Computed values

formula & symmetry & case & theory & computed lowest direct bandgap [eV] & measured \\
\hline
MgZnO2 & Cm & +3% biaxial strain in the (001) plane & PBEsol & 1.704 & MgZnO2 (alloy, P63mc): band gap 4.5 eV (film) \\
SiSe2 & P3121 & +1% biaxial strain in the (0001) plane, other dimensions held & MS2 & 2.200 & - \\